Computed values

## orthorhombic CrNbO4 (chromium niobate) [#65]
revPBE results
remark: doubtful: it includes the strain energy of another functional's geometry
E_f: -2.11 eV/atom

## In3GaSb4 [R3m]
PET-OMat-S (machine-learned potential) results
bulk modulus K: 38 GPa

## cubic perovskite BaMoO3, 6 GPa
r2SCAN results
volume per atom: 12.8 Å³ per atom

## RuNiAl2 [P4/mmm], -1% biaxial strain in the (001) plane
PBE results
mean density of states in a window of roughly ±0.2 eV centred on EF: 0.346 states/eV per atom
average Fermi velocity: 5.358 10⁵ m/s

## tetragonal Co4Ti4Si7 [#139]
PBE results
net magnetic moment μ: 0.00 Bohr magnetons per atom

## NaLiAu2Ge2 [Imm2]
PBEsol results
volume per atom: 18.7 Å³ per atom

## Ti4TaC2N3 [R3m]
PET-MAD-S 1.6 (machine-learned potential) results
volume per atom: 10.0 Å³ per atom

## hexagonal Dy3MnAlS7 [#173]
PBE results
volume per atom: 20.1 Å³ per atom

## Zr2TiGeO8 [Cm]
r2SCAN results
effective mass of electrons: 1.59 mₑ

## Cu2CoNi [I-4m2]
PBEsol results
volume per atom: 10.8 Å³ per atom

## cubic indium nitride
PBEsol results
volume per atom: 15.5 Å³ per atom
experiment: InN (P63mc): volume 15.39 Å³/atom (diffraction)

## orthorhombic GeSi2N4 [#74]
WC results
theoretical smallest valence-to-conduction band gap at the same k-point: 1.820 eV

## Mn2OSe [R-3m]
PBEsol results
net magnetic moment μ: 2.02 Bohr magnetons per atom

## rhombohedral Sb8Te9 [#166], uniaxial strain ∥ [11-20]: -1%
PBE+D3(BJ) results
c: 100.8 angstrom
D_calc: 6.644 g/cc
mean NN distance: 3.015 angstrom
distance from tellurium to the closest atom in its first coordination shell: 2.995 angstrom
distance from Te to its farthest first-shell neighbor: 3.158 angstrom
average lateral strain: 0.344 %
experiment: unstrained Sb8Te9 (R-3m): a = 4.274, c = 102.69 Å (293 K, diffraction)

## hcp cobalt, -1.2% biaxial strain parallel to (0001)
PBEsol results
lattice parameter a: 2.425 angstrom
c: 3.987 angstrom
D_calc: 9.638 g/cc
mean NN distance: 2.425 angstrom
distance from cobalt to the closest atom in its first coordination shell: 2.425 angstrom
distance from Co to its farthest first-shell neighbor: 2.436 angstrom
experiment: unstrained Co (P63/mmc): density 8.71 g/cm³ (printed as specific gravity); unstrained Co (hcp, P63/mmc): a = 2.51, c = 4.07 Å

## SnGe [F-43m]
GFN1-xTB (tight binding) results
structural energy difference relative to the I-4m2 form: 135.3 meV atom⁻¹